Simulation summary

Compound  Symmetry  Case  Method  Remark  Result  lab value
TiCo₂Al  #123  -  r²SCAN  -  net magnetization 0.3 μ_B/atom  TiCo2Al (Fm-3m): saturation moment per atom 0.177 μB (at 4.2 or 5 K)
trigonal Se  -  -  r2SCAN+rVV10  -  elastic constant C33 90.58 GPa; elastic constant C44 22.20 GPa; VRH Poisson's ratio 0.271  C33 74.1 GPa, C44 18.3 GPa (at room temperature, on a single crystal), Poisson's ratio 0.27 (trigonal, isotropic value calculated from elastic data)
InAlO₃  #167  -  vdW-DF-cx  -  frequency of the lowest Γ-point optical mode (negative values denote imaginary frequencies) -116.0 1/cm  -
orthorhombic KNbO₃  -  shear strain of +0.75% between the [100] and [010] directions  GW (G₀W₀@PBE)  -  calculated lowest direct band-gap energy E_dir 4.072 eV  -
CoCl2  I-42d  -  GGA-PBE  not the ground state  theoretical density 2.583 g/cc; nearest-neighbor distance averaged over all atoms 2.260 Å; cell parameter a 5.807 Å; lattice parameter c 9.899 Å; mean distance d_avg of the 4 nearest atoms from the Co site 2.260 Å  CoCl2 (R-3m): density 3.367 g/cm³ (298 K)
Ti₅WC₃  #8  -  GGA-PBEsol  -  smallest first-neighbour distance of carbon 2.046 Å; maximum distance from C to its first-shell neighbors 2.129 Å  -
GaB₂N₂P  #156  -  r2SCAN+D3(BJ)  -  cell parameter a 2.571 Å; lattice parameter c 9.814 Å; theoretical density 4.445 g/cc; nearest-neighbor distance averaged over all atoms 1.722 Å  -
Ti₂Pt₂GeSi  #160  -  rSCAN  doubtful: it includes the strain energy of another functional's geometry  ΔHf -1.0 eV/atom  -
Si3N2P2  P21/m  -  GGA-PBEsol  -  bulk modulus B0 88 GPa  -
WReTe4  P-6m2  -  GGA-PBE  -  mean density of states in a window of roughly ±0.2 eV centred on EF 0.584 states/eV per atom  -
HfZr3O8  Pmm2  +1% biaxial strain in the (001) plane  GGA-PBE  -  cell parameter a 3.652 Å; b lattice parameter 7.303 Å; lattice parameter c 5.246 Å; theoretical density 6.885 g/cc; nearest-neighbor distance averaged over all atoms 2.084 Å; smallest first-neighbour distance of zirconium 2.084 Å  -
TaGeC2  P63mc  -  MACE-MPA-0 (machine-learned potential)  doubtful: it relaxed to a cell whose proportions differ from the given one's by over 8%  volume per atom 13 Å^3/atom  -
Ta2V3CN4  P3m1  +2.4% biaxial strain in the (10-10) plane  PET-OMat-S (machine-learned potential)  -  ΔE vs. the undeformed cell 25.36 meV/atom; mean in-plane stress (negative in compression) 16.47 GPa  -
rutile ZnF₂  #136  +1.6% biaxial strain parallel to (001)  PET-OMAD-S (machine-learned potential)  -  volume per atom 12 Å^3/atom  unstrained ZnF2 (P42/mnm): volume 11.55 Å³/atom (diffraction)
MgO  -  -  PBE+D3(BJ)  -  hole conductivity effective mass (directional harmonic mean) 0.870 mₑ  -
ZrCl₄  #13  pressure: 3 GPa  HSE06  -  calculated lowest direct band-gap energy E_dir 4.474 eV  -
Sn₂CGe  #156  +1% strain applied along the [0001] axis  GGA-PBE  -  volume per atom 23 Å^3/atom  -
B₃PSb₂  #156  -1% biaxial strain parallel to (0001)  GGA-PBEsol  -  cell parameter a 3.509 Å; lattice parameter c 8.725 Å; theoretical density 5.478 g/cc; nearest-neighbor distance averaged over all atoms 2.090 Å; smallest first-neighbour distance of boron 1.929 Å; maximum distance from B to its first-shell neighbors 2.286 Å  -
CoNi4Si10  R-3m  -0.75% uniaxial strain along [0001]  LDA  -  volume per atom 13 Å^3/atom  -
CdZn₂S₃  #44  -0.5% biaxial strain parallel to (100)  GGA-PBE  -  frequency of the lowest Γ-point optical mode (negative values denote imaginary frequencies) 61.69 1/cm; one-third of the trace of the high-frequency dielectric tensor 6.040; n∞ (orientational average) 2.458  -
ordered Mg₀.₅Cd₀.₅S  #160  +1.5% biaxial strain parallel to (10-10)  GGA-PBEsol  -  lattice parameter c 20.12 Å; theoretical density 3.481 g/cc; nearest-neighbor distance averaged over all atoms 2.478 Å; smallest first-neighbour distance of cadmium 2.523 Å; maximum distance from Cd to its first-shell neighbors 2.538 Å; strain component in the direction normal to (10-10) -1.635 %  -
NaCl-type CsI  -  -1.5% biaxial strain parallel to (001)  r²SCAN  without LO-TO splitting  highest Γ-point phonon frequency 70 1/cm  unstrained CsI (Pm-3m): highest zone-centre phonon 63.7 cm⁻¹ (give or take 1.7)
monoclinic GaAlO₃  -  -3% biaxial strain parallel to (001)  PBE0@PBE  -  calculated lowest direct band-gap energy E_dir 6.510 eV  GaAlO3 (alloy, R-3c): band gap 6.45 eV (film, XPS energy-loss onset)
V2HfTa2C5  Immm  -  r²SCAN  -  maximum distance from Ta to its first-shell neighbors 2.269 Å  -
Na₃AgO₃  #136  -  SevenNet-l3i5 (machine-learned potential)  -  ΔHf -1.0 eV/atom  -
NbW₃S₇Se  #6  -2% biaxial strain parallel to (001)  LDA  -  volume per atom 17 Å^3/atom  -
MnSn  P213  on the lattice of MnGe  GGA-PBEsol  -  nearest-neighbor distance averaged over all atoms 2.440 Å; mean distance d_avg of the 13 nearest atoms from the Sn site 2.689 Å  -
simple cubic Bi  Pm-3m  -  GGA-PBE  -  bulk modulus B0 46 GPa  Bi (R-3m): bulk modulus 31.3 GPa (293 K)
Ce₂CdSnO₆  #146  -  MACE-MPA-0+D3(BJ) (machine-learned potential)  without LO-TO splitting  highest Γ-point phonon frequency 595 1/cm  -
NbRu  #65  -  GGA-PBEsol  -  theoretical density 10.45 g/cc; nearest-neighbor distance averaged over all atoms 2.639 Å; cell parameter a 3.275 Å; b lattice parameter 4.545 Å; lattice parameter c 4.140 Å; minimum nearest-neighbour distance for Ru 2.639 Å  -
Ti2Si3C5  R3m  -  PET-OMat-S (machine-learned potential)  -  frequency of the lowest Γ-point optical mode (negative values denote imaginary frequencies) 88.06 1/cm  -
GaVCGe  #160  -  GGA-PBE  -  volume per atom 16 Å^3/atom  -